{"compound": "Zr6FeCu5", "space_group": "Immm", "system": "on the lattice of Zr6FeCd5", "method": "HSE06 hybrid DFT", "computed Eg [eV]": 0.00}
{"compound": "WTe2", "space_group": "P-6m2", "system": "-1% biaxial strain in the (0001) plane", "expt.": "WTe2 (1T' monolayer, Pmn21): band gap 0.06 eV (monolayer, film, doped, ARPES)", "method": "r2SCAN+rVV10", "computed Eg [eV]": 1.06}
{"compound": "SnZrGe2O8", "space_group": "P-42m", "method": "HSE06 hybrid DFT", "computed Eg [eV]": 2.90}
{"compound": "Ba3Sr2CaPd3Ag3", "space_group": "C2", "system": "+1% biaxial strain in the (100) plane", "method": "r2SCAN+rVV10", "computed Eg [eV]": 0.00}
{"compound": "Fe17La2", "space_group": "R-3m", "system": "-1% biaxial strain in the (0001) plane", "method": "r2SCAN meta-GGA", "computed Eg [eV]": 0.00}
{"compound": "RuIr3", "space_group": "Pm-3m", "system": "on the lattice of ZrIr3", "method": "HSE03", "computed Eg [eV]": 0.00}
{"compound": "In3NAsSb", "space_group": "Cm", "system": "Cm order with 56% unlike pairs", "method": "HSEsol", "computed Eg [eV]": 0.00}
{"compound": "La3NbO7", "space_group": "Cmcm", "system": "+2.4% shear strain between [001] and [100]", "expt.": "unstrained La3NbO7 (phase not stated): band gap 3.9 eV (powder)", "method": "HSE06 hybrid DFT", "computed Eg [eV]": 4.46}